DFT results

Calculations on marcasite-type RuSb2 (biaxially strained by -1.2% in the (001) plane) with vdW-DF-C09 yield a strain energy E_s of 6.634 meV per atom and an average in-plane normal stress (+ tensile, − compressive) of -4.149 GPa.
With RPBE, we obtain for Cs3KAg2Sb2 (Pm) (remark: doubtful: it includes the strain energy of another functional's geometry) a formation energy from the elements of -0.38 eV per atom.
With PBE, we obtain for Li2PbNAs (P4/mmm) a lowest optical phonon frequency at Γ (imaginary shown as negative) of -30.70 cm-1.
Calculations on LiBeP (P4/nmm) (biaxially strained by +1% in the (001) plane) with PBEsol yield an atomic volume of 13.1 Å^3/atom. In the lab, unstrained LiBeP (P4/nmm) shows a volume of 13.15 Å³/atom (diffraction).
Calculations on HfSnSe4 (P-3m1) with r2SCAN+rVV10 yield a C33 of 30.22 GPa, a C44 of 8.82 GPa and a Poisson's ratio ν_H in the Hill approximation of 0.240.
With PBE0@PBE, we obtain for cubic double perovskite Sr2CaWO6 a theoretical band gap E_g of 5.31 eV. As measured, Sr2CaWO6 (P21/c) has an optical gap of 3.6 eV (at room temperature, from the onset of optical absorption).
With SevenNet-l3i5+D3(BJ) (machine-learned potential), we obtain for HfSn2SiO8 (Cmm2) (remark: without LO-TO splitting) a highest optical phonon frequency at Γ of 798 cm-1.
With WC, we obtain for ordered Sc0.6In0.4N (R-3m) (remark: doubtful: it includes the strain energy of another functional's geometry) a formation energy from the elements of -1.17 eV per atom.
With PBE, we obtain for Zr2Cr3Fe (Amm2) a formation energy from the elements of -0.07 eV per atom.
Calculations on a sheet of SnS2 with PBE yield an ionization energy of 6.81 eV.
With PBE+D3, we obtain for In3P2As (P3m1) (biaxially strained by +1% in the (0001) plane) (remark: doubtful: the gap is so narrow that the bands may be crossed or inverted) a theoretical minimum vertical band gap of 0.065 eV.
With PBE, we obtain for CsK3Hg4Sb4 (P2/m) (+1.5% uniaxial strain along [100]) an atomic volume of 38.2 Å^3/atom.